DFT results

r2SCAN run on W4MoC5 (Cm), -1% uniaxial strain along [010] finished: a = 7.611 Å, unit cell dimension b = 2.887 Å, c lattice constant = 9.910 Å, mass density = 14.25 g/cm³, nearest-neighbor distance averaged over all atoms = 2.195 Å, minimum distance from W to its nearest neighbors = 2.192 Å
PBE run on ordered W0.5Mo0.5O3 (P4mm), under biaxial strain of -1% in the (001) plane finished: a = 5.278 Å, c lattice constant = 4.127 Å, mass density = 5.428 g/cm³, nearest-neighbor distance averaged over all atoms = 1.812 Å, minimum distance from O to its nearest neighbors = 1.710 Å, distance from O to its farthest first-shell neighbor = 1.901 Å
PBE run on Si2CGe (R3m), uniaxially strained by -0.75% along [11-20] finished: a = 3.432 Å, c lattice constant = 17.99 Å, mass density = 3.830 g/cm³, nearest-neighbor distance averaged over all atoms = 2.041 Å, minimum distance from C to its nearest neighbors = 1.913 Å, distance from C to its farthest first-shell neighbor = 2.054 Å
PBE run on In2Al5As5Sb2 (R3m) finished: a = 4.247 Å, c lattice constant = 72.72 Å, mass density = 4.310 g/cm³, nearest-neighbor distance averaged over all atoms = 2.526 Å, minimum distance from Sb to its nearest neighbors = 2.640 Å, distance from Sb to its farthest first-shell neighbor = 2.847 Å
PBEsol run on CdHgSe2 (Pmn21) finished: a = 4.328 Å, unit cell dimension b = 8.646 Å, c lattice constant = 6.111 Å, mass density = 6.840 g/cm³, nearest-neighbor distance averaged over all atoms = 2.643 Å, minimum pair distance r_min around Hg sites = 2.655 Å
PBEsol run on Ti2PtNiSi2 (Pmn21), under biaxial strain of -1.5% in the (010) plane finished: a = 3.645 Å, unit cell dimension b = 6.277 Å, c lattice constant = 7.066 Å, mass density = 8.334 g/cm³, nearest-neighbor distance averaged over all atoms = 2.400 Å, minimum distance from Ni to its nearest neighbors = 2.312 Å
rev-vdW-DF2 run on 2H-WTe2 (P63/mmc), +1.6% biaxial strain in the (0001) plane finished: a = 3.592 Å, c lattice constant = 14.00 Å, mass density = 9.317 g/cm³, nearest-neighbor distance averaged over all atoms = 2.747 Å, minimum distance from Te to its nearest neighbors = 2.747 Å, distance from Te to its farthest first-shell neighbor = 2.747 Å [experiment: unstrained WTe2 (orthorhombic, Pmn21): density = 9.44 g/cm³]
PBE run on SnGeSiN4 (Pm), -1% biaxial strain in the (001) plane finished: a = 8.123 Å, unit cell dimension b = 3.114 Å, c lattice constant = 8.295 Å, mass density = 4.969 g/cm³, nearest-neighbor distance averaged over all atoms = 1.822 Å, minimum distance from Sn to its nearest neighbors = 1.991 Å
PBE run on IrNi2Cu2Al5 (Cm), under biaxial strain of -1% in the (001) plane finished: a = 11.92 Å, unit cell dimension b = 3.994 Å, c lattice constant = 6.817 Å, mass density = 6.899 g/cm³, nearest-neighbor distance averaged over all atoms = 2.449 Å, minimum distance from Al to its nearest neighbors = 2.371 Å
PBEsol run on LaAu2AlO4 (C2/m), pressure: 10 GPa finished: a = 11.84 Å, unit cell dimension b = 3.148 Å, c lattice constant = 5.867 Å, mass density = 9.524 g/cm³, nearest-neighbor distance averaged over all atoms = 1.970 Å, average Au-site bond length (2 nearest neighbors) = 1.988 Å
PBE run on Nb8MnOs6 (Cmm2) finished: a = 13.94 Å, unit cell dimension b = 13.98 Å, c lattice constant = 5.044 Å
PBE+U run on LiCdNiF6 (P-31c) finished: a = 5.153 Å, c lattice constant = 9.636 Å
r2SCAN run on NbRuCuAl (Pmmm), under biaxial strain of +0.8% in the (001) plane finished: a = 3.122 Å, unit cell dimension b = 4.283 Å, c lattice constant = 4.379 Å, mass density = 8.070 g/cm³, nearest-neighbor distance averaged over all atoms = 2.650 Å, minimum distance from Al to its nearest neighbors = 2.650 Å
PBEsol run on VSnS4 (Cmmm), at 0.5 GPa finished: a = 8.026 Å, unit cell dimension b = 8.049 Å, c lattice constant = 3.731 Å, mass density = 4.105 g/cm³, nearest-neighbor distance averaged over all atoms = 2.374 Å, minimum distance from S to its nearest neighbors = 2.339 Å
PBEsol run on Ca2ScNbO6 (P4/mmm) finished: a = 3.984 Å, c lattice constant = 8.027 Å, mass density = 4.092 g/cm³, nearest-neighbor distance averaged over all atoms = 2.099 Å, minimum distance from Sc to its nearest neighbors = 1.992 Å, distance from Sc to its farthest first-shell neighbor = 2.077 Å
PBE run on TaWC2 (R-3m), under biaxial strain of -3% in the (10-10) plane finished: a = 3.172 Å, c lattice constant = 14.85 Å, mass density = 15.41 g/cm³, nearest-neighbor distance averaged over all atoms = 2.172 Å, minimum distance from W to its nearest neighbors = 2.168 Å, distance from W to its farthest first-shell neighbor = 2.203 Å
r2SCAN run on ordered Sn0.5Ge0.5 (Cm) finished: a = 22.62 Å, unit cell dimension b = 4.340 Å, c lattice constant = 7.502 Å, mass density = 5.482 g/cm³, nearest-neighbor distance averaged over all atoms = 2.603 Å, lattice angle β of the conventional cell = 109.3 deg
PBEsol run on SrInGe (Pnma) finished: a = 7.510 Å, unit cell dimension b = 4.468 Å, c lattice constant = 9.360 Å, mass density = 5.817 g/cm³, nearest-neighbor distance averaged over all atoms = 2.947 Å, minimum distance from Sr to its nearest neighbors = 3.218 Å
PBE run on ordered ZnS0.5Te0.5 (R3m), uniaxially strained by +1.5% along [0001] finished: a = 4.097 Å, c lattice constant = 20.45 Å, mass density = 4.866 g/cm³, nearest-neighbor distance averaged over all atoms = 2.447 Å, minimum distance from Zn to its nearest neighbors = 2.360 Å, distance from Zn to its farthest first-shell neighbor = 2.680 Å
r2SCAN run on CuIn2GeO6 (P-6m2) finished: a = 3.437 Å, c lattice constant = 11.46 Å, mass density = 6.544 g/cm³, nearest-neighbor distance averaged over all atoms = 1.948 Å
PBE run on CoPd2Au2Cu (Pm), under biaxial strain of -1% in the (001) plane finished: a = 4.868 Å, unit cell dimension b = 2.767 Å, c lattice constant = 6.684 Å, mass density = 13.45 g/cm³, nearest-neighbor distance averaged over all atoms = 2.631 Å, minimum distance from Pd to its nearest neighbors = 2.575 Å
PBE run on SnGe2SiO8 (Pmmm), under biaxial strain of -1.5% in the (001) plane finished: a = 2.899 Å, unit cell dimension b = 6.272 Å, c lattice constant = 6.454 Å, mass density = 5.943 g/cm³, nearest-neighbor distance averaged over all atoms = 1.868 Å, minimum distance from O to its nearest neighbors = 1.812 Å
PBE+U run on MgCo3V4O12 (C2/m) finished: a = 10.40 Å, unit cell dimension b = 7.428 Å, c lattice constant = 7.385 Å, lattice angle β of the conventional cell = 134.4 deg
r2SCAN run on B2 TiPd (Pm-3m) finished: a = 3.158 Å, mass density = 8.132 g/cm³, nearest-neighbor distance averaged over all atoms = 2.735 Å, minimum pair distance r_min around Pd sites = 2.735 Å [experiment: a = 3.18 Å (diffraction)]
PBEsol run on CsHSO4 (P21/c), -1.6% uniaxial strain along [100] finished: a = 8.054 Å, unit cell dimension b = 5.847 Å, c lattice constant = 11.01 Å, mass density = 3.388 g/cm³, nearest-neighbor distance averaged over all atoms = 1.569 Å, minimum distance from H to its nearest neighbors = 1.077 Å [experiment: CsHSO4 (P21/c): a = 7.781, b = 8.147, c = 7.722 Å (single crystal, single-crystal X-ray diffraction, on the paper's own axes); unstrained CsHSO4 (P21/c): density = 3.352 g/cm³ (289 K)]
PBE+D3(BJ) run on WMo2VTe8 (Pm) finished: a = 6.319 Å, unit cell dimension b = 3.470 Å, c lattice constant = 13.09 Å, mass density = 8.396 g/cm³, nearest-neighbor distance averaged over all atoms = 2.714 Å, lattice angle β of the conventional cell = 94.00 deg
r2SCAN run on CuAl5 (Pmmn) finished: a = 2.836 Å, unit cell dimension b = 13.78 Å, c lattice constant = 4.643 Å, mass density = 3.632 g/cm³, nearest-neighbor distance averaged over all atoms = 2.683 Å, minimum distance from Cu to its nearest neighbors = 2.660 Å
PBE run on SmFe6Ga6 (Immm) finished: a = 5.041 Å, unit cell dimension b = 8.558 Å, c lattice constant = 8.687 Å
PBE+U run on TlFeSe2O8 (P321) finished: a = 5.254 Å, c lattice constant = 8.670 Å
r2SCAN run on W2O3Te3 (Cmm2), at 4 GPa finished: a = 7.370 Å, unit cell dimension b = 9.956 Å, c lattice constant = 5.298 Å, mass density = 6.821 g/cm³, nearest-neighbor distance averaged over all atoms = 2.118 Å, Te-site bond distance averaged over the first neighbor shell = 2.672 Å
PBE run on Tb3Co11B4 (P6/mmm) finished: a = 5.038 Å, c lattice constant = 9.725 Å [experiment: a = 5.058 Å (Ce3Co11B4 type, 298 K)]
PBE run on YNbO4 (P-4m2) finished: a = 3.584 Å, c lattice constant = 5.437 Å, mass density = 5.845 g/cm³, nearest-neighbor distance averaged over all atoms = 2.091 Å [experiment: YNbO4 (β-fergusonite, C2/c): density = 5.57 g/cm³ (calculated from cell)]